formula & symmetry & experiment & method & formation energy from the elements [eV per atom] \\
\hline
Cs2Pd3Hg4Pb & R-3m & - & r²SCAN & -0.3 \\
NaCl-type LaO & - & - & r2SCAN+rVV10 & -3.1 \\
Ag2CdGa4Se8 & P2 & - & r2SCAN+rVV10 & -0.6 \\
RbBe2F5 & P4132 & - & r²SCAN & -3.4 \\
Hf2Se & P-3m1 & - & r2SCAN+rVV10 & -0.9 \\
Cs2SnO2 & Pnma & - & r2SCAN+rVV10 & -1.6 \\
Ba4CuTa3O12 & Cm & - & r²SCAN & -3.0 \\
Cs3BiCl6 & P21/c & - & r2SCAN+rVV10 & -1.9 \\
Cu3TaTe4 & P-43m & - & r2SCAN+D4 & -0.3 \\
YbAu2 & I4/mmm & - & r2SCAN+rVV10 & -0.8 \\
AlF3 & P6/mmm & AlF3 (R-3c): formation enthalpy = -356 kcal/mol (298 K) & r2SCAN+rVV10 & -3.9 \\
PbCu2SiS4 & I-42m & - & r²SCAN & -0.6 \\
CaSnO3 & R3c & - & r2SCAN+rVV10 & -2.5 \\
KScO2 & R-3m & - & r²SCAN & -3.0 \\
BaLa2Al2Si2 & Imm2 & - & r²SCAN & -0.6 \\
Pd2Ag3Au4 & C2/m & - & r2SCAN+rVV10 & -0.1 \\
CF-type NaAlSiO4 & - & NaAlSiO4 (phase not stated): formation enthalpy = -2094.7 kJ/mol (298 K) & r²SCAN & -2.8 \\
TiOs2Si2 & I4/mmm & - & r²SCAN & -0.5 \\
TiIr2Be2 & I4/mmm & - & r²SCAN & -0.6 \\
rock-salt CaS & - & formation enthalpy = -473.2 kJ/mol (298 K) & r²SCAN & -2.5 \\
KH3F4 & R-3c & formation enthalpy = -1577 kJ/mol (298.15 K, National Bureau of Standards evaluated thermochemical data) & r2SCAN+rVV10 & -2.1 \\
ThTe2 & Immm & - & r2SCAN+rVV10 & -1.4 \\
Ca4AsCl5 & Immm & - & r2SCAN+rVV10 & -2.5 \\
MoN2 & I-42d & - & r2SCAN+rVV10 & -0.1 \\